crystal, symmetry, case, method, theoretical energy band gap [eV], lab value
zinc-blende AlP, F-43m, on the lattice of GaP, HSE06, 2.28, "unstrained AlP (F-43m): band gap 2.45 eV (300 K, indirect)"
B3 magnesium monoxide, -, -, LDA, 3.52, "MgO (phase not stated): band gap 7.8 eV (bulk value, approximate)"
indium(II) telluride (InTe), "P6₃/mmc, hexagonal", -, PBE0, 1.40, "InTe (P63/mmc): band gap 1.8 eV (film, 2 layers, scanning tunnelling spectroscopy)"
WSnS₄ (tungsten tin sulfide), "P3m1, trigonal", -, rev-vdW-DF2, 0.00, -